Simulation summary

DFT-r2SCAN predicts that CdNiTb [#63] (remark: 4f levels left out) has a calculated band gap of 0.00 eV.
DFT-r2SCAN predicts that Si₃V₃W₂ [#143] has a calculated band gap of 0.00 eV.
DFT-r2SCAN predicts that LaRuSi [#129] has a calculated band gap of 0.00 eV.
DFT-HSE06 predicts that AlI₃TeTl₂ [#2] has a calculated band gap of 2.33 eV.
DFT-HSE06 gives NbO₆Re [#5] a calculated band gap of 2.70 eV.
As measured, Cd2ClP3 (C2/c) has a band gap of 1.87 eV (powder). DFT-HSE06 predicts that Cd₂ClP₃ [#15] has a calculated band gap of 1.91 eV.
DD-r²SCANH with spin-orbit coupling predicts that SrIF [R-3m] has a calculated band gap of 5.21 eV.
DFT-r2SCAN gives rutile F₂Fe a calculated band gap of 1.28 eV.
r²SCAN+rVV10 gives CrUO5(SO4) [P-1] a calculated band gap of 2.06 eV.
DFT-HSE06 predicts that AsCdS₃Tl [#64] has a calculated band gap of 2.39 eV.
r²SCAN+rVV10 gives PtAu2In2 [P-3m1] a calculated band gap of 0.00 eV.
r²SCAN+rVV10 gives Mo₂Nb₂O₁₁ [#12] a calculated band gap of 2.13 eV.
DFT-r2SCAN predicts that ScZrNi2Pb2 [I-42d] has a calculated band gap of 0.00 eV.
DFT-HSE06 predicts that B₂O₆Pb₃ [#12] has a calculated band gap of 3.73 eV.
As measured, AuBe (P213) has a band gap of 0 eV (a metal, no gap). DFT-r2SCAN gives AuBe [#221] a calculated band gap of 0.00 eV.
HSE06+D3 predicts that AsBe₂I [#122] has a calculated band gap of 2.40 eV.